Q: What does HSE06@PBE give for β-Si3N4 in P63/m (started as P63)?
A: The calculated E_gap is 5.78 eV.
When Si3N4 (amorphous) is measured, the band gap is 5.0 eV (298 K).

Task: estimate the PBE result for ordered Al0.5Ga1.5O3 in R3 (+3% (0001) biaxial strain).
Answer: unit-cell parameter a 5.151 Å, lattice parameter c 13.26 Å, density ρ 5.431 g/cm³, average nearest-neighbour interatomic distance 1.962 Å, shortest O–X distance (X in the first shell) 1.933 Å and distance from O to its farthest first-shell neighbor 2.154 Å

Task: estimate the PET-OMat-S (machine-learned potential) result for CeFe2LaSi2 in P4mm.
Answer: volume per atom 19.2 A^3/atom

Task: estimate the SevenNet-l3i5 (machine-learned potential) result for InO7ScSi2 in C2.
Answer: volume per atom 12.1 A^3/atom

Q: What does vdW-DF-C09 give for AsBa2Cl2Cs in P-6m2?
A: The volume per atom is 35.7 A^3/atom.

Q: What does PET-OMat-S (machine-learned potential) give for Ca2TiCrO6 in P4/mmm?
A: The volume per atom is 11.4 A^3/atom.

Task: estimate the HSE06@PBE result for B20 RuSi (+1.5% strain applied along the [111] axis) (remark: doubtful: the step to a band edge, which was taken from another method's bands, may not hold here).
Answer: calculated E_gap 0.32 eV
Experiment gives unstrained RuSi (P213) a band gap of 0.26 eV (electrical transport).

Q: What does PBE give for Cu3Au-type Pt3Sn (pressure: 2 GPa)?
A: The calculated E_gap is 0.00 eV.

Q: What does PBE give for CsCrP2Te7 in C2 (+1% uniaxial strain along [100])?
A: The distance from Cr to its farthest first-shell neighbor is 2.758 Å and the mean ε_trans is -0.360 %.

Task: estimate the rev-vdW-DF2 result for BN in P-6m2 (+1% (0001) biaxial strain).
Answer: elastic strain energy 5.761 meV per atom and average of the two in-plane principal stresses (tension taken as positive) 10.29 GPa

Q: What does PBE give for MgO6PtSr3 in R-3c (-0.8% strain applied along the [1-100] axis) (remark: doubtful)?
A: The directional harmonic mean hole mass ⟨1/mh*⟩⁻¹ is 1.828 m_e.

Q: What does PBEsol give for sinoite (N2OSi2) (pressure: 4 GPa)?
A: The volume per atom is 11.6 A^3/atom.
When N2OSi2 (Cmc21) at ambient pressure is measured, the volume is 11.82 Å³/atom (diffraction).

Q: What does PET-MAD-S 1.6 (machine-learned potential) give for Si4C3Ge in Pm?
A: The volume per atom is 12.5 A^3/atom.

Q: What does LDA give for C in Fd-3m (-1.5% uniaxial strain along [110]) (remark: without LO-TO splitting)?
A: The highest phonon wavenumber at q = 0 (without LO–TO splitting) is 1361 cm-1.
As measured, unstrained C (diamond, Fd-3m) has a highest zone-centre phonon of 1333 cm⁻¹ (single crystal, confocal micro-Raman).

Task: estimate the PBEsol result for Al5GaP2Sb4 in Cm (+1.5% strain applied along the [010] axis).
Answer: calculated smallest valence-to-conduction band gap at the same k-point 0.428 eV

Q: What does PET-MAD-S 1.6+D3(BJ) (machine-learned potential) give for Hg2Mg5SeTe6 in Imm2?
A: The formation energy from the elements is -0.86 eV/atom.